According to GFN1-xTB (tight binding), 3C-SiC (F4̄3m) (-2% biaxial strain parallel to (001)) has an energy difference ΔE with respect to the unstrained lattice of 10.12 meV/atom and an average in-plane normal stress (+ tensile, − compressive) of -7.313 GPa.
At the DFT (PBEsol) level, the vanadium niobium molybdenum oxide VNbMo₂O₁₀ (P4mm) (under +3.6% shear between [001] and [100]) shows a net magnetic moment μ of 0.02 μB per atom.
At the PW91 level, the Fe-Co-Ni compound FeCoNi₂ (Cmmm) shows a density of states N(E) averaged over approximately EF ± 0.2 eV of 0.783 states/eV per atom, a mean carrier speed at the Fermi energy of 3.217 10⁵ m/s, a spin polarisation in the vicinity of the Fermi level of -60.10 % and a max. atomic spin moment ms of 2.720 Bohr magnetons.
According to PET-OMAD-S (machine-learned potential), Sc₅N₄P (C2/m) has a V/N of 12.5 Å³/atom.
In experiments on unstrained YNbO4 (C2/c), the volume is 12.22 Å³/atom (diffraction). According to DFT (PBEsol), the yttrium niobium oxide YNbO₄ (P2₁) (-0.8% biaxial strain parallel to (100)) has a V/N of 11.6 Å³/atom.
At the GFN1-xTB (tight binding) level, GeC (P3m1) shows a theoretical E_gap of 3.01 eV.
At the DFT (PBE) level, the W-Mo compound WMo₂ (Fmmm) (-0.75% biaxial strain parallel to (001)) shows an a of 3.146 Å, a b of 4.448 Å, a unit-cell parameter c of 13.55 Å, a theoretical density of 13.16 g cm⁻³, an average distance from each atom to its closest neighbor of 2.724 Å and a minimum distance from W to its nearest neighbors of 2.724 Å.
At the PW91 level, SrSnPb2 (P4/mmm) (at 0.5 GPa) shows a theoretical E_gap of 0.00 eV.
According to r2SCAN meta-GGA, the Fe-Co compound Fe₇Co (P2/m) has a density of states N(E) averaged over approximately EF ± 0.2 eV of 0.547 states/eV per atom, a spin polarisation in the vicinity of the Fermi level of -53.93 % and a max. atomic spin moment ms of 2.647 Bohr magnetons.
At the PET-OMAD-S (machine-learned potential) level, Hg₇ZnSe₃Te₅ (R3m) shows a polycrystalline shear modulus in the Voigt-Reuss-Hill approximation of 12.88 GPa, a Young's modulus E in the Hill approximation of 35.23 GPa, a C11 of 65.95 GPa, a C12 of 35.13 GPa, a C13 of 31.03 GPa and a C33 of 73.13 GPa.
According to DFT (PBEsol), the tantalum niobium carbide Ta₂NbC₃ (P6̄m2) (-1% [0001] uniaxial strain) has a V/N of 12.8 Å³/atom.
At the GW (G0W0@PBE) level, Mg₂SiGeO₆ (Cm) shows a theoretical Eg (direct) of 6.482 eV.
According to DFT (PBEsol), the hafnium zirconium oxide HfZrO₄ (R3̄m) has a V/N of 10.7 Å³/atom.
At the PET-OMAD-S (machine-learned potential) level, Re₂STe₃ (P3̄m1) (remark: doubtful: it includes the strain energy of another functional's geometry) shows a heat of formation of 0.14 eV per atom.
At the PBE+D3 level, InGaSeTe (P-6m2) shows an incompressibility of 27 GPa.
At the GFN1-xTB (tight binding) level, Ge₇Si₃ (R3m) (at p = 0.5 GPa) (remark: doubtful: the gap is so narrow that the bands may be inverted) shows a harmonic average of the effective mass of holes over crystal directions of 0.092 mₑ.
At the DFT (PBE) level, the potassium niobium hydride KNbH₃ (Pm3̄m) (+2% biaxial strain parallel to (111)) shows an a of 4.024 Å, a theoretical density of 3.442 g cm⁻³, an average distance from each atom to its closest neighbor of 2.173 Å, a minimum distance from H to its nearest neighbors of 2.012 Å, a d_max from H to its first coordination shell of 2.012 Å and an out-of-plane strain ε⊥ for the (111) orientation of -0.977 %.
At the DFT (PBEsol) level, the indium aluminum fluoride InAl₂F₉ (P4/mmm) (at p = 3 GPa) shows a harmonic average of the effective mass of holes over crystal directions of 2.752 mₑ.
At the DFT (PBE) level, the titanium zirconium oxide Ti₃ZrO₈ (P4̄m2) shows an electron band mass of 0.86 mₑ.
According to DFT (PBE), an isolated sheet of molybdenum sulfide MoS₂ (both in-plane lattice constants changed by -1.6%) has a theoretical Eg (direct) of 2.011 eV.
According to DFT (PBEsol), the niobium aluminum antimonide Nb₆AlSb (Pm3̄) has a heat of formation of -0.25 eV per atom.
At the PET-OMat-S (machine-learned potential) level, the Li-Sc-Ti-Rh compound Li₂ScTiRh₄ (R3̄m) shows a lowest zone-centre optic mode frequency (negative when imaginary) of 99.38 1/cm.
At the DFT (PBEsol) level, the rubidium potassium tin oxide RbKSn₂O₃ (R3̄m) (+0.5% biaxial strain parallel to (0001)) shows an out-of-plane strain ε⊥ for the (0001) orientation of -0.104 %.
According to PET-MAD-S 1.6 (machine-learned potential), the lead zinc sulfide PbZnS₂ (R3m) has a V/N of 26.0 Å³/atom.